1. ordered Zr₀.₅Ti₀.₅Se₂, atomically thin sheet: GFN1-xTB (tight binding) wavenumber of the lowest-lying optical phonon at the Brillouin zone centre (negative if imaginary) 29.85 cm-1
2. Ti₂N₂O [No. 36], -3% biaxial strain in (100), no Poisson relaxation: r²SCAN mean nearest-neighbour distance 1.844 Å, minimum first-shell coordination distance d_min of N 1.889 Å, longest center-to-vertex distance in the N coordination polyhedron 1.907 Å
3. V3CdN [Pm-3m]: SevenNet-0 (machine-learned potential) Voigt–Reuss–Hill shear modulus 62.05 GPa, Young's modulus (Voigt–Reuss–Hill average) 169.6 GPa, c11 340.6 GPa, c12 146.9 GPa, c44 45.71 GPa, Poisson's ratio (Voigt–Reuss–Hill average) 0.366
4. Sn₂PbCaSe₆ [No. 123]: GGA-PBEsol density of states N(E) averaged over approximately EF ± 0.2 eV 0.427 states/eV per atom
5. titanium orthosilicate (TiSiO₄) [No. 65]: GGA-PBEsol (remark: doubtful) εs 105; vs experiment: Ti0.5Si0.5O2 (alloy): static permittivity = 23 (sol-gel film calcined at 600 C, 0.5 kHz to 13 MHz, approximate)
6. ordered GaTe₀.₅Se₀.₅ [No. 160]: PET-MAD-S 1.6+D3(BJ) (machine-learned potential) mean atomic volume 27 A^3/atom
7. Ga₂Sc₅N₇ [No. 166]: PET-OMat-S (machine-learned potential) Voigt–Reuss–Hill shear modulus 126.0 GPa, Young's modulus (Voigt–Reuss–Hill average) 311.1 GPa, c11 389.6 GPa, c12 113.6 GPa, c13 85.31 GPa, c33 411.2 GPa
8. rutile TiO2 [P42/mnm], +2.25% biaxial strain in the (001) plane: GGA-PBE length of lattice vector a 4.751 Å, c-axis length 2.931 Å, mass per unit volume 4.009 g/cc, mean nearest-neighbour distance 1.958 Å, minimum first-shell coordination distance d_min of O 1.958 Å, longest center-to-vertex distance in the O coordination polyhedron 2.061 Å; vs experiment: unstrained TiO2 (rutile, P42/mnm): a = 4.587, c = 2.954 Å (low temperature), density = 4.2 g/cm³
9. Al₄NiRu [No. 139], (001) in-plane biaxial strain of -0.5%: GGA-PBE density of states N(E) averaged over approximately EF ± 0.2 eV 0.449 states/eV per atom
10. Nb₂SrC₂ [No. 10], (010) in-plane biaxial strain of +2%: r²SCAN longest center-to-vertex distance in the C coordination polyhedron 2.176 Å, strain along the (010) plane normal -1.246 %
11. PtSeTe [P3m1]: LDA (VWN) density of states N(E) averaged over approximately EF ± 0.2 eV 0.337 states/eV per atom, Fermi-surface average of vF 5.434 10⁵ m/s
12. zinc-blende Si₀.₅Ge₀.₅: GGA-PBEsol bulk modulus B 82 GPa
13. WVN₂ [No. 31], (001) in-plane biaxial strain of +3%: GGA-PBEsol density of states N(E) averaged over approximately EF ± 0.2 eV 0.636 states/eV per atom, total energy per atom referenced to zero strain 16.95 meV/atom, avg. in-plane stress (+ = tension) 7.725 GPa
14. Ni₂CoFe [No. 119]: EAM (force field) wavenumber of the lowest-lying optical phonon at the Brillouin zone centre (negative if imaginary) 192.8 cm-1
15. Co2TiRuSi8 [Pmm2]: MACE-MPA-0 (machine-learned potential) mean atomic volume 14 A^3/atom
16. ReMo₃S₄Se₄ [No. 156], (0001) in-plane biaxial strain of -0.75%: r2SCAN+rVV10 computed band gap 0.0 eV
17. Mg5S2Se2Te [I4mm]: PET-MAD-S 1.6 (machine-learned potential) c44 39.67 GPa, Poisson's ratio (Voigt–Reuss–Hill average) 0.225, aggregate compressional wave velocity VP 5.317 km s⁻¹, shear sound speed (polycrystalline) 3.168 km s⁻¹, Debye temperature from elastic constants 379.5 K
18. Hf3Ti3C4 [P3m1]: TPSS (remark: doubtful: it includes the strain energy of another functional's geometry) formation energy -0.8 eV atom⁻¹
19. La2ScAlO6 [P4/mmm]: PET-OMat-S (machine-learned potential) (remark: without LO-TO splitting) highest Γ-point phonon frequency 725 cm-1
20. tetragonal BaO2 [I4/mmm]: GGA-PBEsol computed band gap 2.0 eV
21. chromium(III) fluoride (CrF₃) [No. 167], ferromagnetic (0001) planes stacked antiferromagnetically: PBEsol+U (remark: doubtful: it includes the strain energy of another functional's geometry) energy relative to the FM-initialized state -2.09 meV per Cr atom
22. ScGe₂SbSe₅ [No. 156]: GGA-PBE hole effective mass (harmonic mean over directions) 0.805 m0
23. EuTe [Fm-3m]: GGA-PBEsol mean atomic volume 32 A^3/atom; vs experiment: volume = 35.68 Å³/atom (diffraction)
24. ordered SnS₁.₂₅Se₀.₇₅ [No. 8], Cm ordered phase, 54% dissimilar pairs: DFT-LDA total energy minus that of the Cm configuration in which 33% of pairs are unlike -3.597 meV/atom
25. NaKGeF6 [F-43m]: GGA-PBEsol wavenumber of the lowest-lying optical phonon at the Brillouin zone centre (negative if imaginary) 31.38 cm-1
26. NbLaBa₂O₆ [No. 12], (001) in-plane biaxial strain of -2%: GGA-PBEsol length of lattice vector a 10.25 Å, b 5.927 Å, c-axis length 6.179 Å, mass per unit volume 6.420 g/cc, mean nearest-neighbour distance 2.171 Å, minimum first-shell coordination distance d_min of O 1.988 Å
27. lithium indium oxide (LiInO₂) [No. 166]: HSE06@PBE computed band gap 3.7 eV; vs experiment: LiInO2 (I41/amd): optical gap = 4.0 eV (from a Tauc plot, at an unstated temperature, by diffuse reflectance, on a powder)
28. In₂B₃N₃As₂ [No. 8], at 5 gigapascals: GGA-PBE mass per unit volume 5.715 g/cc, mean nearest-neighbour distance 1.743 Å, mean distance between the As site and its first-shell neighbors 2.100 Å
29. Be₃C₂Ge [No. 194]: GGA-PBEsol mass per unit volume 3.968 g/cc, mean nearest-neighbour distance 1.966 Å, length of lattice vector a 3.064 Å, c-axis length 12.73 Å, mean distance between the Be site and its first-shell neighbors 1.948 Å
30. SrLa2ZrO6 [P21/c]: SevenNet-0+D3(BJ) (machine-learned potential) wavenumber of the lowest-lying optical phonon at the Brillouin zone centre (negative if imaginary) 70.78 cm-1
31. ordered TiGe₀.₅Si₁.₅ [No. 21]: LAK mean atomic volume 15 A^3/atom
32. BiSbSeTe₂, atomically thin sheet, +1.5% in-plane uniaxial strain perpendicular to the shortest lattice vector: r²SCAN in-plane lateral strain -0.335 %